First-principles data

## monoclinic Mg₂Cd₂S₃Se (Cm, #8)
GGA-PBEsol results
formation energy from the elements: -0.97 eV atom⁻¹

## rhombohedral GaAlO₃ (R32, #155)
GGA-PBEsol results
theoretical energy gap: 4.01 eV
experimental value: GaAlO3 (alloy, R-3c): band gap 6.45 eV (film, XPS energy-loss onset)

## hcp rhenium, at 5 GPa
GGA-PBE results
average DOS within approximately ±0.2 eV of the Fermi level: 0.838 states/eV per atom
avg. Fermi velocity vF: 5.606 10⁵ m/s

## orthorhombic Zn₄Pd₂AuPt (Pmmm, #47)
GGA-PBE results
volume: 14.8 Å³ per atom